crystal	space group	case	functional	remark	result	experiment
cubic FeIr2Ga	Fm-3m	at 6 GPa	GGA-PBEsol	-	c12 253.3 GPa; c44 141.7 GPa; largest local magnetic moment (spin contribution) 3.043 Bohr magnetons; Poisson's ratio (Voigt–Reuss–Hill average) 0.353; longitudinal wave speed c_L in a polycrystal 5.048 km s⁻¹; transverse acoustic velocity v_T in polycrystalline form 2.403 km s⁻¹	-
cubic CrRu	Pm-3m	-	r²SCAN	-	c12 202.1 GPa; c44 116.9 GPa; largest local magnetic moment (spin contribution) 2.610 Bohr magnetons; Poisson's ratio (Voigt–Reuss–Hill average) 0.376	-
USn	P4/mmm	-	GGA-PBEsol	-	c12 25.24 GPa; c13 84.37 GPa; c33 168.0 GPa; c44 54.87 GPa; largest local magnetic moment (spin contribution) 1.848 Bohr magnetons; Poisson's ratio (Voigt–Reuss–Hill average) 0.319	-
tetragonal FeCu	P4/mmm	-	GGA-PBEsol	-	c12 53.73 GPa; c13 158.8 GPa; c33 239.5 GPa; c44 109.3 GPa; largest local magnetic moment (spin contribution) 2.437 Bohr magnetons; orbital contribution to the magnetic moment of the most magnetic element 0.055 Bohr magnetons	Fe0.5Cu0.5 (alloy, Fm-3m): ordered moment = 2.35 μB (for Fe, low-temperature saturation magnetization)
CoF3	Pm-3m	-	GGA-PBEsol	-	c12 22.32 GPa; c44 30.24 GPa; largest local magnetic moment (spin contribution) 2.515 Bohr magnetons; Poisson's ratio (Voigt–Reuss–Hill average) 0.262; longitudinal wave speed c_L in a polycrystal 6.495 km s⁻¹; transverse acoustic velocity v_T in polycrystalline form 3.686 km s⁻¹	CoF3 (rhombohedral VF3 type, R-3c): ordered moment = 4.4 μB (for Co, neutron diffraction)
FeRhAl2	P4/mmm	-	GGA-PBEsol	-	c12 143.8 GPa; c13 133.5 GPa; c33 346.6 GPa; c44 134.9 GPa; largest local magnetic moment (spin contribution) 0.450 Bohr magnetons; Poisson's ratio (Voigt–Reuss–Hill average) 0.255	-
cubic ReFeCoGe	F-43m	-	r²SCAN	-	c12 234.2 GPa; c44 113.3 GPa; largest local magnetic moment (spin contribution) 1.808 Bohr magnetons; Poisson's ratio (Voigt–Reuss–Hill average) 0.392	-
hexagonal FePdS2	P-6m2	-	GGA-PBEsol	-	c12 86.27 GPa; c13 68.04 GPa; c33 337.0 GPa; c44 31.36 GPa; largest local magnetic moment (spin contribution) 1.036 Bohr magnetons; Poisson's ratio (Voigt–Reuss–Hill average) 0.349	-
Mn3PtN	P-4m2	-	GGA-PBEsol	-	c12 80.92 GPa; c13 105.4 GPa; c33 335.3 GPa; c44 95.27 GPa; Poisson's ratio (Voigt–Reuss–Hill average) 0.256; longitudinal wave speed c_L in a polycrystal 5.380 km s⁻¹	-
hexagonal titanium(III) nitride	P-6m2	keeping the MoN lattice	r²SCAN	-	c12 149.4 GPa; c13 20.49 GPa; c33 692.5 GPa; c44 103.3 GPa; largest local magnetic moment (spin contribution) 0.719 Bohr magnetons; Poisson's ratio (Voigt–Reuss–Hill average) 0.214	unstrained TiN (Fm-3m): Poisson's ratio = 0.25
tetragonal TiFe2In	P4/mmm	-	r²SCAN	doubtful: it relaxed to a cell whose proportions differ from the given one's by over 8%	c12 99.76 GPa; c13 94.42 GPa; c33 115.5 GPa; c44 91.62 GPa; largest local magnetic moment (spin contribution) 2.667 Bohr magnetons; orbital contribution to the magnetic moment of the most magnetic element 0.083 Bohr magnetons	-
cubic GdAu2Mg	Fm-3m	keeping the GdAu2Li lattice	r²SCAN	-	c12 84.04 GPa; c44 6.35 GPa; largest local magnetic moment (spin contribution) 7.129 Bohr magnetons; Poisson's ratio (Voigt–Reuss–Hill average) 0.447; longitudinal wave speed c_L in a polycrystal 3.126 km s⁻¹; transverse acoustic velocity v_T in polycrystalline form 0.970 km s⁻¹	-
cubic CrCo2Sn	Fm-3m	-	r²SCAN	-	c12 147.3 GPa; c44 128.1 GPa; largest local magnetic moment (spin contribution) 2.560 Bohr magnetons; Poisson's ratio (Voigt–Reuss–Hill average) 0.288; longitudinal wave speed c_L in a polycrystal 5.783 km s⁻¹; transverse acoustic velocity v_T in polycrystalline form 3.157 km s⁻¹	-
tetragonal VRuCoAl	P4mm	keeping the VRuCoGa lattice	GGA-PBEsol	-	c12 179.2 GPa; c13 145.8 GPa; c33 383.8 GPa; c44 109.9 GPa; largest local magnetic moment (spin contribution) 0.666 Bohr magnetons; Poisson's ratio (Voigt–Reuss–Hill average) 0.289	-
tetragonal MnPd2Co	I4/mmm	-	GGA-PBEsol	-	c12 149.0 GPa; c13 145.4 GPa; c33 262.8 GPa; c44 111.5 GPa; largest local magnetic moment (spin contribution) 3.620 Bohr magnetons; Poisson's ratio (Voigt–Reuss–Hill average) 0.299	-
tetragonal Co3Bi	I4/mmm	-	r²SCAN	-	c12 100.1 GPa; c13 94.13 GPa; c33 143.6 GPa; c44 44.76 GPa; largest local magnetic moment (spin contribution) 1.732 Bohr magnetons; Poisson's ratio (Voigt–Reuss–Hill average) 0.392	-